MACE-MPA-0 (machine-learned potential) predicts that orthorhombic Mo14NbCu in Cmmm, orthorhombic (at 8 GPa) has an atomic volume of 15 Å3/atom.

PET-MAD-S 1.6 (machine-learned potential) gives monoclinic Pb2ZnBeAs4 in C2, monoclinic an atomic volume of 25 Å3/atom.

PET-OMat-S (machine-learned potential) gives rhombohedral Ag6SeO6 in R-3, rhombohedral ((11-20) plane strained biaxially by -2%) an atomic volume of 14 Å3/atom.

When Ti3O (P-31c) is measured, the volume is 13.72 Å³/atom (diffraction). PET-MAD-S 1.6 (machine-learned potential) predicts that Ti3O in R32 has an atomic volume of 14 Å3/atom.

MACE-MPA-0 (machine-learned potential) gives Sr2ZrSnO6 in P4/mmm an atomic volume of 14 Å3/atom.

HSE gives tetragonal LuCaSeS in P4mm, tetragonal an atomic volume of 22 Å3/atom.

GGA-PBEsol gives rhombohedral Ga4Pt2CoCa in R-3m, rhombohedral an atomic volume of 17 Å3/atom.

Experimentally, unstrained C10H4Cl5NO2S (P-1) has a volume of 15.86 Å³/atom (294 K, diffraction). rVV10 gives C10H4Cl5NO2S in P-1 (-2% uniaxial strain along [001]) an atomic volume of 15 Å3/atom.

GGA-PBEsol predicts that Mn4PtPd2Ni3 in P4mm has an atomic volume of 13 Å3/atom.

r²SCAN gives tetragonal Ga4Zn2ZrHf in I4/mmm, tetragonal an atomic volume of 16 Å3/atom.

r²SCAN gives monoclinic PbGa2Y3Ge in Cm, monoclinic an atomic volume of 24 Å3/atom.

As measured, ZrSi2 (Cmcm) at ambient pressure has a volume of 16.71 Å³/atom (diffraction). SevenNet-l3i5 (machine-learned potential) gives C49 ZrSi2 (at 20 GPa) an atomic volume of 15 Å3/atom.

r²SCAN predicts that orthorhombic NiPtMoNb in Pmmm, orthorhombic has an atomic volume of 15 Å3/atom.

DFT-LDA gives MgHfN2 in P3m1 an atomic volume of 12 Å3/atom.

HSE predicts that tetragonal AlPt12Fe3 in P4/mmm, tetragonal (remark: doubtful) has an atomic volume of 15 Å3/atom.

r²SCAN gives monoclinic Pt3Pd3Ge8 in P2/m, monoclinic (ordered, space group P2/m, 0% unlike pairs) an atomic volume of 18 Å3/atom.

Measurements on SiO2 (P6222) find a volume of 13.23 Å³/atom (diffraction). non-SCC DFTB (tight binding) gives SiO2 in P6222 an atomic volume of 13 Å3/atom.

DFT-LDA gives CaVNO2 in I4/mcm an atomic volume of 10 Å3/atom.

MACE-MPA-0 (machine-learned potential) predicts that Ca2SrUO6 in R-3 has an atomic volume of 16 Å3/atom.

PET-OMat-S (machine-learned potential) gives rhombohedral Sn3Pb4Te7 in R3m, rhombohedral ((0001) plane strained biaxially by -1.2%) an atomic volume of 34 Å3/atom.

PET-MAD-S 1.6+D3(BJ) (machine-learned potential) gives tetragonal PtCsFrH2 in I4mm, tetragonal an atomic volume of 27 Å3/atom.

HSE gives tetragonal PtRh2V3 in P4/mmm, tetragonal an atomic volume of 13 Å3/atom.

GGA-PBEsol gives monoclinic Cu7Al in P2/m, monoclinic an atomic volume of 12 Å3/atom.

r2SCAN+rVV10 predicts that hexagonal Sn3RuY3Ge2 in P-62m, hexagonal (ε_[1-100] = +1.5%, uniaxial) has an atomic volume of 22 Å3/atom.